PBEsol predicts that PbIn2CaBr6 [No. 146] (uniaxial strain ε = +1.5% along [0001]) (remark: without LO-TO splitting) has a highest Γ-point phonon frequency of 178 cm-1.

r²SCAN+rVV10 predicts that NiRu2 [No. 139] (with the lattice vectors of Ru2Pt) has a basal-plane ρλ of 4.704 10⁻¹⁶ Ω m² and a bulk resistivity × MFP, c direction of 8.362 10⁻¹⁶ Ω m².

r2SCAN gives MoZr5Si4 [No. 83] a volume of 18 A^3/atom.

Stillinger-Weber (force field) predicts that zinc-blende HgSe [F-43m] (-1.5% uniaxial strain along [111], other dimensions held) has a lowest optical-branch frequency at the BZ center (negative for an imaginary mode) of 218.6 cm-1.

HSE06 gives TaCo2Al3 [P4/mmm] a volume of 13 A^3/atom.

PBEsol predicts that Au2Cu3In [P-62m] has a ΔEf of 0.0 eV per atom.

PBEsol gives RhKSe2 [No. 164] an electron effective mass m* of 0.33 m₀.

G0W0+BSE gives TlAsF6 [R-3] (-3% biaxial strain in the (11-20) plane) a binding energy Eb of the lowest-energy direct exciton of 2.162 eV, an E_opt (first bright exciton) of 6.944 eV and a refractive index at λ = 589 nm from the Bethe–Salpeter equation of 1.607.

r2SCAN gives Sn6S2Se3Te [No. 10] (remark: without LO-TO splitting) a highest Γ-point phonon frequency of 201 cm-1.

HSE06 gives Pb2ScNbO6 [P4/mmm] (remark: doubtful: it includes the strain energy of another functional's geometry) a ΔEf of -2.3 eV per atom.

PBEsol+D3 gives TlBa2NaI6 [No. 146] (remark: doubtful) a directionally averaged hole effective mass (harmonic mean) of 3.561 m₀.

optB86b-vdW gives Li2CdSnS3Se [Cm] an electron effective mass m* of 0.22 m₀.

HSE06 gives VSi2 [Fddd] (-0.5% biaxial strain in the (100) plane) a lowest optical-branch frequency at the BZ center (negative for an imaginary mode) of 214.2 cm-1.

GW (G0W0@r²SCAN) predicts that Al2In2P3Sb [No. 160] (+2% equibiaxial strain in (11-20), other strain components zero) has a theoretical Eg of 1.0 eV.

r2SCAN predicts that HfSn2SiO8 [No. 44] has a lowest optical-branch frequency at the BZ center (negative for an imaginary mode) of 71.16 cm-1, an average lattice thermal conductivity at 300 K of 13.19 W/m-K and an average κL at 300 K (isotopically pure) of 13.40 W/m-K.

SevenNet-0 (machine-learned potential) predicts that MnO [No. 186] (with the lattice vectors of CdO) (remark: without LO-TO splitting) has a highest Γ-point phonon frequency of 374 cm-1. In the lab, unstrained MnO (rhombohedrally distorted rock salt, type-II antiferromagnetic, Fm-3m) shows a highest zone-centre phonon of 293.6 cm⁻¹ (single crystal, 4.3 K, inelastic neutron scattering).